According to DFT-r2SCAN, ZnIrF6 [R-3] has an average volume per atom of 12.4 Å³ per atom.

According to r2SCAN+D3(BJ), BaHfAs2O8 [C2/m] (remark: doubtful) has a hole effective mass m$_{h}$* harmonically averaged over directions of 3.655 m_0.

According to DFT-PBEsol, Ga$_{6}$P$_{3}$SbAs$_{2}$ [Cm] has a heat of formation of -0.29 eV/atom.

At the DFT-r2SCAN level, double perovskite Ba2CdWO6 shows a ρ of 7.574 g/cc, an average nearest-neighbor distance of 2.162 Å, a cell parameter a of 8.363 Å and a ⟨d⟩ from the Cd site to its 6 NNs of 2.262 Å.

At the r2SCAN+rVV10 level, Co2P2SeS [P21] (remark: doubtful) shows a hole effective mass m$_{h}$* harmonically averaged over directions of 0.449 m_0.

At the DFT-HSE06 level, Mg2Cd2HgSeTe4 [Cm] (-3% biaxial strain in the (010) plane) shows a cell parameter a of 22.96 Å, a unit cell dimension b of 4.696 Å, a c of 6.215 Å, a ρ of 5.472 g/cc, an average nearest-neighbor distance of 2.701 Å and a minimum first-shell distance around Mg of 2.538 Å.

At the DFT-HSE06 level, Ca2Co3Cu [R-3m] (on the lattice of Ca2Co3Au) (remark: without LO-TO splitting) shows a highest phonon wavenumber at q = 0 (without LO–TO splitting) of 232 cm⁻¹.

According to DFT-r2SCAN, MgZn$_{2}$O$_{3}$ [P3m1] (+3% biaxial strain parallel to (0001), zero out-of-plane strain) has a strain energy of 20.80 meV per atom and an average in-plane stress (tensile positive) of 8.959 GPa.

Experimentally, As2Te3 (C2/m) has a band gap of 1.0 eV (298 K). At the HSE06+D3(BJ) level, α-diarsenic tritelluride [C2/m] shows a calculated smallest direct gap of 0.800 eV.

Measurements on YNi2Si2 (I4/mmm) find a = 3.955, c = 9.568 Å (powder, X-ray diffraction). At the DFT-r2SCAN level, YNi$_{2}$Si$_{2}$ [I4/mmm] shows a ρ of 5.892 g/cc, an average nearest-neighbor distance of 2.439 Å, a cell parameter a of 3.949 Å, a c of 9.488 Å and a ⟨d⟩ from the Ni site to its 4 NNs of 2.287 Å.

According to DFT-r2SCAN, L1₁-ordered PtCu (under biaxial strain of +1.5% in the (11$\bar{2}$0) plane) (remark: without LO-TO splitting) has a highest phonon wavenumber at q = 0 (without LO–TO splitting) of 221 cm⁻¹.

According to HSE12s, CdY3N [Pmmm] has a calculated band gap of 0.00 eV.

According to DFT-r2SCAN, Hg$_{4}$SSe$_{2}$Te [P2/m] has a calculated band gap of 0.00 eV.

At the vdW-DF level, Hf$_{2}$ZrGa$_{3}$Al$_{6}$ [Fmmm] (under biaxial strain of +1.6% in the (001) plane) shows a density of states within about 0.4 eV of the Fermi energy of 0.336 states/eV per atom, a strain energy of 6.708 meV per atom and an average in-plane stress (tensile positive) of 3.511 GPa.

At the PBEsol+D3(BJ) level, Cu5Ge [Cmmm] (on the lattice of Cu5Si) shows a density of states within about 0.2 eV of the Fermi energy of 0.299 states/eV per atom.

According to LAK, In$_{3}$AlN$_{3}$Sb [P3m1] has a calculated band gap of 0.00 eV.

According to EAM (force field), PtAg5 [P-62m] has a Voigt–Reuss–Hill shear modulus of 38.57 GPa, an isotropic Young's modulus in the Voigt–Reuss–Hill (VRH) scheme of 104.6 GPa, an elastic stiffness c11 of 182.4 GPa, an elastic stiffness c12 of 104.2 GPa, an elastic stiffness c13 of 77.13 GPa and an elastic stiffness c33 of 210.0 GPa.

At the DFT (LDA) level, HfWN [P31m] shows a density of states within about 0.2 eV of the Fermi energy of 0.303 states/eV per atom.

According to DFT-PBEsol, Rb$_{2}$Pt$_{3}$Se$_{4}$ [Fmmm] has a softest optical mode frequency at q = 0 (negative if unstable) of 48.19 cm⁻¹.

At the MACE-MPA-0 (machine-learned potential) level, EuSb2O4I [P4/mmm] shows an elastic stiffness c44 of 17.25 GPa, a VRH Poisson's ratio of 0.328, a polycrystalline longitudinal sound velocity of 4.179 km/s, a transverse sound velocity v$_{t}$ of the polycrystalline aggregate of 2.116 km/s and a θ$_{D}$ from elastic constants of 268.3 K.

According to DFT-PBEsol, Ba2SeH2 [I4/mmm] has a K$_{0}$ of 38 GPa.

Experimentally, Pd2Si (P-62m) has a volume of 13.94 Å³/atom (diffraction). According to AM05, Pd2Si [P-62m] has an average volume per atom of 13.8 Å³ per atom.

In the lab, Zn0.40Cd0.60Te (alloy, F-43m) shows a band gap of 1.84 eV (film, 4.5 K, exciton photoluminescence plus binding energy). According to DFT-HSE06, Cd$_{3}$Zn$_{2}$Te$_{5}$ [R3m] has a calculated smallest direct gap of 1.603 eV.

At the DFT-r2SCAN level, Zr$_{2}$NiSi [P2$_{1}$/m] shows a ⟨d⟩ from the Si site to its 2 NNs of 2.362 Å.